Simulation summary

| compound | symmetry | system | method | remark | result | expt. |
|---|---|---|---|---|---|---|
| ZnSrSi | P6₃/mmc | - | r²SCAN | - | volume 23.8 Å³/atom | - |
| SiO₂ | P3₁21 | - | r²SCAN | - | phonon energy under which nine tenths of the ions' screening lies 157 meV | - |
| Na5Cr2Nb3O10 | R3m | - | r²SCAN | - | magnetic moment 0.00 μB/atom | - |
| SnHg₂Se₄ | Pc | - | r2SCAN+rVV10 | - | density 7.04 g/cm³; cohesive energy 2.57 eV/atom | SnHg2Se4 (thiogallate (defect chalcopyrite), I-4): density = 7.03 g/cm³ (directly measured density) |
| tetragonal YLiO₂ | - | - | r2SCAN+rVV10 | - | volume 12.6 Å³/atom | YLiO2 (P21/c): volume = 12.87 Å³/atom (diffraction) |
| Li2HgSiO4 | I-42m | - | r²SCAN | - | volume 11.1 Å³/atom | - |
| Th2Ru3Os3B2 | R-3m | (0001) surface | r²SCAN | - | surface energy 2.48 J/m2 | - |
| YBO2Se | Cmc21 | - | r²SCAN | - | formation energy -2.71 eV/atom | - |
| IrFeSr₂O₆ | P4/mmm | - | r²SCAN | - | density 7.16 g/cm³; energy above competing phases 40 meV/atom; cohesive energy 5.29 eV/atom; states at Fermi level 0.20 per eV per atom | - |
| As₈S₉Br₂ | P1 | - | r2SCAN+D4 | - | magnetic moment 0.00 μB/atom | - |
| PNH₂F₂ | P2₁/m | - | r2SCAN+D4 | - | magnetic moment 0.00 μB/atom | - |
| TaK₃Se₄ | P-43m | - | GGA-PBE | - | calculated band gap 2.80 eV | - |
| LaSbBr₆ | P3 | - | r²SCAN | - | magnetic moment 0.00 μB/atom | - |
| SnHgTl₂Te₄ | I-42m | - | HSE | - | volume 33.9 Å³/atom | volume = 31.54 Å³/atom (175 K, diffraction) |
| WZnN₂ | P6₃/mmc | - | HSE | - | calculated band gap 0.96 eV | - |
| Ga₃AuBa | I4mm | - | r²SCAN | - | formation energy -0.58 eV/atom | - |
| MnKI₄ | R-3 | - | GGA-PBE | - | formation energy -0.68 eV/atom | - |
| Au₂PtLiO₄ | C2/m | - | r²SCAN | - | formation energy -0.70 eV/atom | - |
| U₂SrO₆ | Immm | - | r²SCAN | - | calculated band gap 0.29 eV | - |
| Al₄Be₄Fe₄Zr | I4/mmm | - | r²SCAN | - | largest atomic moment 2.11 μB; magnetisation 0.57 T; size of the spin polarisation at Fermi level 28 %; lead of parallel spins over the best other order 44 meV per magnetic atom | - |
| KNi3CoO8 | R-3m | no spin | r²SCAN | - | calculated band gap 0.98 eV | - |
| RbNaV2O6 | P-1 | - | r²SCAN | - | shear modulus 11.4 GPa; Young's modulus 30 GPa | - |
| AuCs₃F₆ | I4/m | - | r2SCAN+rVV10 | - | density 5.41 g/cm³; energy above competing phases 18 meV/atom; cohesive energy 3.49 eV/atom | - |
| ordered SrHf₀.₅Ti₀.₅O₃ | P2₁/c | - | r²SCAN | - | magnetic moment 0.00 μB/atom | - |
| RuPr₂NaO₆ | P2₁/c | - | r²SCAN | 4f moments left out | largest atomic moment 1.59 μB; magnetisation 0.00 T; lead of parallel spins over the best other order -10 meV per magnetic atom | - |
| SnPd₃Ca₁₆O₂₄ | P-1 | - | r²SCAN | - | density 4.31 g/cm³; energy above competing phases 26 meV/atom; cohesive energy 5.27 eV/atom | - |
| LaGdFeSi2 | C2/m | - | GGA-PBE | - | largest atomic moment 7.06 μB; magnetisation 0.81 T; size of the spin polarisation at Fermi level 42 %; lead of parallel spins over the best other order 10 meV per magnetic atom | - |
| CsAgCoF5 | C2/c | - | a study of an altermagnet's splitting in HSE06 (with r2SCAN's k-mesh correction) | from a coarse k-mesh | mean altermagnetic splitting in HSE06 0.032 eV | - |
| Tm3YO6 | R-3 | - | GGA-PBE | - | formation energy -3.59 eV/atom | - |
| Co7Ni3Ga4 | R3 | - | r²SCAN | - | density 9.08 g/cm³; energy above competing phases 178 meV/atom; cohesive energy 4.20 eV/atom; states at Fermi level 0.76 per eV per atom | - |
| alpha-Mg₃Sb₂ | - | - | HSE | - | calculated band gap 0.61 eV | band gap = 0.82 eV (hexagonal) |
| inverse Heusler GaRuMn₂ | - | - | r²SCAN | - | density 8.40 g/cm³; energy above competing phases -43 meV/atom; cohesive energy 4.19 eV/atom; states at Fermi level 0.34 per eV per atom | - |